[LDA] AlMn2As (P21, no. 4): electronic density of states near the Fermi level (within about 0.2 eV) = 0.759 states/eV per atom, near-E_F spin polarization = -3.46 %, highest spin moment of any atom = 2.007 μ_B
[LAK] ZrSn2S6, sheet: valence band maximum below the vacuum level = 7.15 eV
[PBEsol] AlGaInAs3, film, in (10-10) orientation,, about 7 Å thick (on the ordered crystal's own axes), with Sb for the outermost As: CBM depth below vacuum = 3.91 eV
[PBE] OsCaSrH6 (F-43m, no. 216): computed VBM–CBM gap = 2.55 eV
[EAM (force field)] Pb4Pt (Ccce, no. 68) (remark: doubtful: it relaxed to a cell whose proportions differ from the given one's by over 8%): atomic volume = 29.2 Å3/atom [measured: Pb4Pt (P4/nbm): volume = 26.55 Å³/atom (diffraction)]
[PBEsol] SnC (Pnnm, no. 58), (001) face, 3.5 Å film: mean NN distance = 1.754 Å, film thickness (nucleus to nucleus) = 2.749 Å, minimum nearest-neighbour distance = 1.309 Å
[r2SCAN] Ti2FeCo (P4/mmm), Mn substituting for Co, 12.5% Mn (remark: doubtful): electronic density of states near the Fermi level (within about 0.4 eV) = 0.516 states/eV per atom, near-E_F spin polarization = 39.11 %, net spin magnetic moment per cell = 6.248 μ_B, highest spin moment of any atom = 1.330 μ_B
[HSE06@PBE] HgZn5Te6 (Cm), (010) surface, 13.0 Å film: CBM depth below vacuum = 3.50 eV
[PBE] ordered CaSn0.5Ge0.5 (Amm2, no. 38), (010) face, 4.7 Å film: mean NN distance = 2.834 Å, film thickness (nucleus to nucleus) = 2.972 Å, minimum nearest-neighbour distance = 2.728 Å
[r2SCAN] Mo3VN4 (P-3m1, no. 164), neutral molybdenum vacancy defect (Va_Mo) (site 1 of 2), 32-atom cell: average outward movement of the atoms coordinating the defect site = 0.039 Å, max. displacement of host atoms = 0.191 Å
[PBEsol] ordered Cd0.5Zn0.5O (P4/mmm, no. 123), neutral oxygen vacancy defect (v_O) (next to 4 Cd and 2 Zn), 32-atom cell, from the pure elements: formation energy = 2.80 eV
[LDA] ordered SbIn0.5Ga0.5Se2Te (Cm, no. 8) (remark: doubtful: the cell and its end members may not have kept one structure): energy of mixing ΔE_mix (reference states: SbGaSe2Te and SbInSe2Te, both in space group Cm) = -4.534 meV/atom
[PBE0@PBE] TaNaO3 (R3c, no. 161): computed smallest direct gap = 5.316 eV [measured: TaNaO3 (orthorhombic perovskite, Pnma): band gap = 4.0 eV]
[PBE] MgSc2Al (Fm-3m), (110) surface, 7.3 Å film: electronic density of states near the Fermi level (within about 0.2 eV) = 0.934 states/eV per atom
[PBE] NiFe3Sb7As (Pm, no. 6): total magnetic moment per atom = 0.15 μ_B/atom
[PBE] ordered Sn0.25Si0.75 (P3m1, no. 156): E_f = 0.16 eV atom⁻¹
[r2SCAN] WTa (Cmmm, no. 65), (100) face, 6.4 Å film: mean NN distance = 2.645 Å, film thickness (nucleus to nucleus) = 4.664 Å, minimum nearest-neighbour distance = 2.635 Å
[PBE] AlB2 (P6/mmm, no. 191), (11-20) face, 7.5 Å film: electronic density of states near the Fermi level (within about 0.2 eV) = 0.176 states/eV per atom
[WC] Ta2F (Fmmm, no. 69), neutral fluorine self-interstitial (F_i), 36-atom cell, Ta-rich (remark: doubtful: it includes the strain energy of another functional's geometry): formation energy = -0.99 eV
[r²SCAN+rVV10] ordered ZnS0.75Se0.25 (Cm, no. 8), (010) face, 3.9 Å film: CBM depth below vacuum = 3.17 eV
[LDA] orthorhombic ZnSiN2, (100) face, 10.5 Å film: valence band maximum below the vacuum level = 5.60 eV
[LDA] CuPt-type Ga0.5In0.5As, (11-20) face, 6.2 Å film (remark: doubtful: it includes the strain energy of another functional's geometry): γ_surf = 0.71 J m-2
[HSE06] SbBr3 (C2/m), sheet, 2 layers: computed smallest direct gap = 3.104 eV
[revPBE+D3(BJ)] Ga2NAs (R3m, no. 160), neutral copper interstitial defect (Cu_i), 28-atom cell: electronic density of states near the Fermi level (within about 0.4 eV) = 0.162 states/eV per atom